{"compound": "AgF6RbSi", "space_group": "P312", "system": "neutral O interstitial, 27 atoms per supercell", "method": "r2SCAN meta-GGA", "maximum atomic displacement in the host lattice [Å]": 0.671}
{"compound": "Hf2Si4Ta3 (010) surface", "space_group": "P2_1/c", "system": "thickness t = 10.2 Å", "method": "r²SCAN+SOC", "calculated band gap [eV]": 0.00}
{"compound": "ordered Mg0.5Cd0.5S", "space_group": "P3m1", "system": "Mn-for-Cd substitution (site 2 of 3), 1/9 substitution", "method": "DFT-LDA", "total spin moment per cell [μ_B]": 5, "maximum site-projected spin moment [μ_B]": 4.621}
{"compound": "ordered CrSn0.5Si1.5", "space_group": "C2", "method": "DFT (PBEsol)", "calculated density [g/cm^3]": 6.351, "mean nearest-neighbor separation [Å]": 2.518, "unit cell dimension a [Å]": 4.587, "unit-cell parameter b [Å]": 8.077, "lattice constant c [Å]": 4.885, "∠(a, c) of the conventional cell [degrees]": 117.5}
{"compound": "Ir3Mn (111) surface", "space_group": "Pm-3m", "system": "thickness t = 4.4 Å", "method": "r²SCAN+rVV10", "DOS near E_F (about ±0.2 eV) [states/eV per atom]": 0.773, "spin polarization near the Fermi level [%]": 34.49, "maximum site-projected spin moment [μ_B]": 4.112}
{"compound": "α-PbO2-type O2Sn (110) surface", "system": "thickness t = 11.0 Å", "experiment": "O2Sn (rutile, P42/mnm): ionisation energy 8.5 eV", "method": "vdW-DF-cx", "IP [eV]": 7.26}
{"compound": "Hf2TaMoSi2", "space_group": "Pmc21", "system": "(110) surface, 9.7 Å film", "method": "HISS", "WF [eV]": 3.13}
{"compound": "GaIr2SiSr2", "space_group": "P4mm", "system": "Al-for-Si substitution, 1/4 substitution", "method": "HSE06 hybrid DFT", "DOS near E_F (about ±0.4 eV) [states/eV per atom]": 0.381}